crystal	symmetry	case	theory	remark	result	measured
Mn2VS4	#12	-	r2SCAN	-	D(E) averaged from about 0.2 eV below to about 0.2 eV above EF 0.386 states/eV per atom; spin polarization near EF 99.97 %; largest atomic spin magnetic moment 4.161 μB	-
In5N2Sb3	#44	-	MS1	-	D(E) averaged from about 0.2 eV below to about 0.2 eV above EF 0.243 states/eV per atom	-
YCu2As2	P-3m1	-	LDA+U	-	D(E) averaged from about 0.2 eV below to about 0.2 eV above EF 0.428 states/eV per atom	-
NiPt2PdSi4	#6	-	r2SCAN	doubtful: the average over energy may be far from the value at the Fermi level itself, and can even change the other way	D(E) averaged from about 0.2 eV below to about 0.2 eV above EF 0.253 states/eV per atom	-
NbCoNiAl	#216	biaxially strained by -1% in the (001) plane	revTPSS	-	D(E) averaged from about 0.2 eV below to about 0.2 eV above EF 0.797 states/eV per atom; average vF 2.487 10⁵ m/s; spin polarization near EF -48.09 %; largest atomic spin magnetic moment 0.868 μB; strain energy 0.519 meV/atom; mean in-plane stress σ∥ (positive = tensile) -0.573 GPa	-
HfTiAs	#189	at the lattice parameters of HfTiP	r2SCAN	-	D(E) averaged from about 0.2 eV below to about 0.2 eV above EF 0.832 states/eV per atom	-
Ni (nickel)	#166	-	MS-B86bl	-	D(E) averaged from about 0.2 eV below to about 0.2 eV above EF 0.930 states/eV per atom; average vF 3.347 10⁵ m/s; spin polarization near EF -66.46 %; largest atomic spin magnetic moment 0.809 μB	Ni (Fm-3m): ordered moment = 0.6 μB (for Ni, reduced to saturation at 0 K)
W2Mn3Co	#166	-	PBEsol	-	D(E) averaged from about 0.2 eV below to about 0.2 eV above EF 1.049 states/eV per atom	-
BaIrSn	#129	at the lattice parameters of BaIrGe	PBEsol	-	D(E) averaged from about 0.2 eV below to about 0.2 eV above EF 0.842 states/eV per atom	-
Ni4CuIn5	#156	-	PBEsol	-	D(E) averaged from about 0.2 eV below to about 0.2 eV above EF 0.574 states/eV per atom	-
ZnP2 (zinc diphosphide)	#160	-	LDA	-	D(E) averaged from about 0.2 eV below to about 0.2 eV above EF 0.321 states/eV per atom; average vF 9.498 10⁵ m/s	-
MnNi6Mg	#187	-	PBEsol	-	D(E) averaged from about 0.2 eV below to about 0.2 eV above EF 1.043 states/eV per atom; spin polarization near EF -36.56 %; largest atomic spin magnetic moment 3.049 μB	-
Mn2Li3Au3	#47	-	SOGGA11	not the ground state; doubtful: it relaxed to a cell whose proportions differ from the given one's by over 8%	D(E) averaged from about 0.2 eV below to about 0.2 eV above EF 0.548 states/eV per atom; spin polarization near EF -52.06 %; largest atomic spin magnetic moment 3.822 μB	-
In3AlN3Sb	Pm	-	r2SCAN	-	D(E) averaged from about 0.2 eV below to about 0.2 eV above EF 0.172 states/eV per atom	-
Mg5RhCu	#123	-	TM	-	D(E) averaged from about 0.2 eV below to about 0.2 eV above EF 0.405 states/eV per atom	-
WMoPt2	#123	-	LDA	-	D(E) averaged from about 0.2 eV below to about 0.2 eV above EF 0.799 states/eV per atom; average vF 4.380 10⁵ m/s	-
Sr2FeNbO6 (strontium iron niobate)	#12	-	SOGGA	not the ground state	D(E) averaged from about 0.2 eV below to about 0.2 eV above EF 0.199 states/eV per atom; spin polarization near EF 14.18 %; largest atomic spin magnetic moment 3.891 μB	-
V6CoPd	Pm-3	-	LDA	-	D(E) averaged from about 0.2 eV below to about 0.2 eV above EF 1.323 states/eV per atom	-
MnCo2Pb	#225	-	PBEsol	-	D(E) averaged from about 0.2 eV below to about 0.2 eV above EF 0.401 states/eV per atom; average vF 4.953 10⁵ m/s; largest atomic spin magnetic moment 3.186 μB	-
Co2Pd3Fe	#25	under uniaxial strain of -1.5% in the [001] direction	PBEsol	-	D(E) averaged from about 0.2 eV below to about 0.2 eV above EF 0.997 states/eV per atom; spin polarization near EF -72.99 %; largest atomic spin magnetic moment 3.020 μB	-
Sb3Te4	R-3m	at 4.5 GPa	r2SCAN+rVV10	-	D(E) averaged from about 0.2 eV below to about 0.2 eV above EF 0.438 states/eV per atom	-
zinc-blende cobalt mononitride	-	+2% biaxial strain in (110), no Poisson relaxation	rSCAN	-	D(E) averaged from about 0.2 eV below to about 0.2 eV above EF 0.752 states/eV per atom; average vF 4.802 10⁵ m/s	-
La4MgIn3	R-3m	-	HSE06	-	D(E) averaged from about 0.2 eV below to about 0.2 eV above EF 0.505 states/eV per atom	-
RhAu8	I4/mmm	+3% uniaxial strain along [001], other dimensions held	r2SCAN	-	D(E) averaged from about 0.2 eV below to about 0.2 eV above EF 0.452 states/eV per atom; strain energy 7.668 meV/atom; longitudinal stress in uniaxial tension (+) or compression (−) 4.879 GPa	-